First-principles data

compound, space group, method, remark, result, experiment
orthorhombic Pt5Cu2In, Pbam, r2SCAN, -, ratio of absorption cross-section to particle volume for a small sphere suspended in water at wavelengths of 400 to 700 nm 16 μm²/μm³; ratio of absorption cross-section to particle volume for a small sphere suspended in water at wavelengths of 700 to 1350 nm 3.4 μm²/μm³, -
tetragonal FrLaNb2O7, P4/mmm, r2SCAN shifted to the HSE06 gap, -, refractive index perpendicular to the c axis at 589 nm 2.09; refractive index at 589 nm for light polarized along c 2.13, -
triclinic C14H9O10S2Yb, P-1, r2SCAN+rVV10, -, bulk modulus B0 28 GPa, -
MnRu5, P-62m, r2SCAN, -, "relative change in magnetic moment per unit volumetric strain, (dM/M)/(dV/V) 2.25; incompressibility K 272 GPa", -
orthorhombic SrCa2Te3, Immm, r2SCAN+rVV10, -, "conduction-band density-of-states effective mass 0.93 m0; electron effective density of states (Nc) at 300 K 2.3e+19 cm^-3; E_CB2 − E_CB1 0.47 eV; mh 0.61 m0; m*_DOS,h 0.98 m0; effective valence band density of states (300 K) 2.4e+19 cm^-3", -
tetragonal Sr2Rh4PdSn3, P-4m2, r2SCAN, -, Sn 5p orbital occupancy per atom 2.8; occupied Sn 5p band center relative to the Fermi level -3.03 eV, -
Na2Bi5AuO11, P4/mbm, r2SCAN, -, average volume per atom 15.4 Å³ per atom, volume 15.12 Å³/atom (diffraction)
tetragonal Y3Si6N11, P4bm, r2SCAN, -, G 102 GPa; Young's modulus 251 GPa; Poisson's ratio 0.23; ρ 4.12 g/cm^3; incompressibility K 153 GPa; universal anisotropy factor AU 0.44, -
tetragonal LiTlF4, I4_1/a, r2SCAN, -, calculated change in the smallest direct energy gap per unit volumetric strain -4.97 eV; incompressibility K 86.4 GPa, -
Tl2SnF4, P21/m, r2SCAN, -, Tl 6s orbital occupancy per atom 1.8; mean energy of the filled thallium 6s states measured from the valence band edge -3.33 eV; Tl 6p orbital occupancy per atom 0.5; mean energy of the filled thallium 6p states measured from the valence band edge -3.79 eV; Sn 5s orbital occupancy per atom 1.6; mean energy of the filled tin 5s states measured from the valence band edge -3.96 eV, -
trigonal Mg7PtGe2, P3m1, r2SCAN, -, Fermi-level DOS projected onto Pt 5d orbitals (per eV per Pt atom) 0.082; Fermi-level DOS projected onto Ge 4s orbitals (per eV per Ge atom) 0.013; Fermi-level DOS projected onto Ge 4p orbitals (per eV per Ge atom) 0.34, -
rhombohedral Y2NiRu3, R-3m, r2SCAN, -, interband ε2 at 0.5 eV 68; interband ε2 at 0.75 eV 68; interband ε2 at 1 eV 66; interband ε2 at 1.25 eV 59; interband ε2 at 1.5 eV 59; interband ε2 at 2 eV 31, -
monoclinic Rb2KYF6, P2_1/c, r2SCAN, -, bulk modulus B0 34 GPa, -
monoclinic PuBr4, C2/m, r2SCAN+rVV10, -, E_VBM − E_VBM(opposite spin) 0.26 eV; fully spin-polarised energy range at the bottom of the conduction band 1.27 eV, -
HfTiNi4, F-43m, r2SCAN, "metallic, and in good metals electrons carry most of the heat", "B/G 2.39; longitudinal wave speed cL 5.56 km s⁻¹; vt 2.88 km s⁻¹; Debye sound velocity vD 3.22 km s⁻¹; Debye temp. 410 K; κL,min 1.1 W/m-K", -
orthorhombic Y4AsP2, Cmcm, r2SCAN, -, G 45.4 GPa; Young's modulus 114 GPa; Poisson's ratio 0.26; ρ 4.74 g/cm^3; incompressibility K 79.7 GPa; universal anisotropy factor AU 0.25, -
cubic Na6NiI8, Fm-3m, r2SCAN+U+rVV10, -, average volume per atom 33.6 Å³ per atom, -
Au3In2Bi2, C2/m, r2SCAN+rVV10, -, "unscreened plasma frequency 5.65 eV; √⟨v_F²⟩ 9.15 ×10⁵ m/s; resistivity–mean free path product (ρλ) 14.9 ×10⁻¹⁶ Ω m²; lowest plasma frequency ωp 4.29 eV; ωp,max 6.45 eV; resistivity scaling figure of merit ρλ for the best axis 12.1 ×10⁻¹⁶ Ω m²", -
RbPa3S6, P21/m, r2SCAN+rVV10, -, average net Bader charge per Rb atom 0.81 e; average net Bader charge per Pa atom 2.16 e; average net Bader charge per S atom -1.21 e, -
orthorhombic Zr3BN, Cmcm, r2SCAN, -, elastic stiffness constant C11 322 GPa; elastic stiffness constant C12 120 GPa; elastic stiffness constant C13 97.8 GPa; elastic stiffness constant C22 276 GPa; elastic stiffness constant C23 117 GPa; elastic stiffness constant C33 312 GPa, -
triclinic C12H12AgN5O5S, P-1, r2SCAN+rVV10, -, E above hull 348 meV atom⁻¹; cohesive energy 4.75 eV atom⁻¹; ρ 2.08 g/cm^3, -
orthorhombic KGaGeTe3, Cmcm, r2SCAN+rVV10, -, interband ε2 at 3 eV 13; interband ε2 at 5 eV 9.1, -
monoclinic Ba3Pt2Sn4, C2/m, r2SCAN, -, real relative permittivity (n² − k²) at 633 nm 1.9; ε2 at 633 nm 13, -
monoclinic CaAg2PdF6, C2/m, r2SCAN shifted to the HSE06 gap, -, long-wavelength refractive index 1.74; high-frequency relative permittivity 3.02; real part of the complex refractive index at 589 nm 1.78; birefringence Δn at long wavelengths 0.064; refractive-index anisotropy at 589 nm 0.080; Abbe number 22, -
hexagonal Nb2VB6, P6/mmm, r2SCAN, -, bare conduction-electron plasma energy Ep 5.30 eV; lowest plasmon energy 22.82 eV; quasi-static Q_LSPR (−ε1/ε2) at 633 nm 0.57; solar-weighted absorptance of an optically thick sample 32 %; luminous transmittance of a 10 nm thick film 29 %; average interband contribution to Im(ε) in the 800–2500 nm range 51, -
rhombohedral Sr3CaY3Se8, R-3m, r2SCAN+rVV10, -, G 34.6 GPa; Young's modulus 85.8 GPa; Poisson's ratio 0.24; ρ 4.73 g/cm^3; incompressibility K 54.8 GPa; universal anisotropy factor AU 0.89, -
Na4WO2N2, P-1, r2SCAN+SOC, -, spin-orbit-induced spin splitting in the valence band 0.00 meV; α (VB spin splitting) 0.00 eV Å; spin-splitting energy ΔE (CB) 0.00 meV; conduction band spin splitting parameter αc 0.00 eV Å, -
MnSn2I6, P-31m, r2SCAN+U+rVV10, -, magnetic moment per atom 0.00 μB/atom, -
HfCrIr2, P4/mmm, r2SCAN, -, magnitude of CQ(Cr) 5.76 MHz; highest NQR transition frequency for Cr 2.88 MHz, -
rhombohedral Ra2YbB6O12, R-3, r2SCAN, -, ΔEf -2.87 eV atom⁻¹, -
orthorhombic Na4CaCl6, Cmcm, r2SCAN shifted to the HSE06 gap, -, direct absorption edge (α = 1 μm⁻¹) 6.43 eV; calculated onset–gap separation (E_onset − E_gap) 0.01 eV; direct absorption edge (α = 10 μm⁻¹) 7.20 eV; α_dir(589 nm) 0.00 per μm; ideal PCE at 0.5 μm absorber thickness (direct transitions only) 0.0 %, -
triclinic MgFe2NbO6, P1, r2SCAN+U shifted to the HSE06 gap, -, calculated onset–gap separation (E_onset − E_gap) 0.91 eV; direct absorption edge (α = 10 μm⁻¹) 3.13 eV; α_dir(589 nm) 0.00 per μm; ideal PCE at 0.5 μm absorber thickness (direct transitions only) 3.8 %, -